{"compound": "cubic Ga2 S1 Ti6", "space_group": "Fm-3m", "method": "HSE06", "volume per atom [Å³/atom]": 16.6}
{"compound": "wurtzite ZnSe", "space_group": "P63mc", "system": "wurtzite starting geometry", "observed": "band gap 2.8 eV (wurtzite)", "method": "HSE06", "calculated band gap [eV]": 2.48}
{"compound": "rhombohedral In2 Mg3 O6", "space_group": "R3m", "method": "PBEsol", "low-frequency dielectric constant": 11.5}
{"compound": "monoclinic Cu2 Ga1 Mn1 Se4", "space_group": "C2", "method": "SOGGA11", "calculated band gap [eV]": 0.00}
{"compound": "monoclinic Ga2 S3 Te1 Tl2", "space_group": "Pm", "method": "LDA", "remark": "doubtful: it relaxed to a cell whose proportions differ from the given one's by over 8%", "E_form [eV atom⁻¹]": -0.36}
{"compound": "rhombohedral Se2 Ta1", "space_group": "R3m", "system": "at a pressure of 6 GPa", "observed": "Se2 Ta1 (P63/mmc) at ambient pressure: volume 21.75 Å³/atom (diffraction)", "method": "LDA", "volume per atom [Å³/atom]": 18.9}
{"compound": "monoclinic Al2 Mg3 P4", "space_group": "C2/c", "system": "at a pressure of 6 GPa", "method": "r2SCAN+D3(BJ)", "volume per atom [Å³/atom]": 17.8}
{"compound": "monoclinic As2 Be2 Ge2 P1 Sb1", "space_group": "Pm", "system": "ordered, space group P1, 50% unlike pairs", "method": "MACE-MPA-0 (machine-learned potential)", "Debye temperature from elastic wave velocities [K]": 335.1}
{"compound": "CaZnSiGeN4", "space_group": "I-4", "method": "HSE06+BSE", "refractive index at 589 nm including excitonic effects": 2.347}
{"compound": "Nb7Ru", "space_group": "I4/mmm", "method": "vdW-DF-cx", "near-Fermi-level density of states (DOS, window half-width ≈ 0.2 eV) [states/eV per atom]": 0.792}
{"compound": "orthorhombic Co3 Ni3 Pd2", "space_group": "Pmmm", "method": "EAM (force field)", "bulk modulus B [GPa]": 164}
{"compound": "PtIr4Al5", "space_group": "P4/m", "method": "RPA@r2SCAN", "remark": "doubtful: it includes the strain energy of another functional's geometry", "E_form [eV atom⁻¹]": -0.96}
{"compound": "tetragonal Li1 Mg1 Rb1 Te2", "space_group": "I-4m2", "method": "AM05", "G_VRH [GPa]": 9.09, "Young's modulus (Voigt–Reuss–Hill average) [GPa]": 23.15, "elastic stiffness coefficient c11 [GPa]": 42.18, "elastic stiffness coefficient c12 [GPa]": 5.31, "elastic stiffness coefficient c13 [GPa]": 8.20}
{"compound": "orthorhombic Ba1 O5 Pd1 Sr2", "space_group": "Immm", "method": "r2SCAN-L", "near-Fermi-level density of states (DOS, window half-width ≈ 0.2 eV) [states/eV per atom]": 0.285}
{"compound": "tetragonal Co2 Mn2 Y1", "space_group": "I4/mmm", "system": "in the YTi2Co2 lattice", "method": "PBEsol", "average nearest-neighbour interatomic distance [Å]": 2.497, "Mn-site bond length averaged over the 4 nearest neighbours [Å]": 2.423}
{"compound": "A-type Y2O3", "space_group": "P-3m1", "system": "-1.2% uniaxial strain along [1-100]", "method": "PBEsol", "hole conductivity effective mass (directional harmonic mean) [m_0]": 0.868, "energy difference ΔE with respect to the unstrained lattice [meV/atom]": 0.582, "applied uniaxial stress (σ > 0 for tension) [GPa]": -1.166}